Simulation summary

| formula | symmetry | system | measured | functional | result |
|---|---|---|---|---|---|
| LaAgAl3 | I4mm | Si at the Al position (5-fold site), 1/27 substitution | - | MACE-MPA-0 (machine-learned potential) | energy of substitution -0.21 eV |
| ordered Mg0.25Zn0.75O | Pm-3m | - | Mg0.25Zn0.75O (alloy, P63mc): band gap 3.83 eV (film, optical absorption) | PBE0@PBE | theoretical largest spacing between adjacent energy levels near the Fermi level 3.769 eV; theoretical energy separation between the highest filled and lowest empty states 3.769 eV |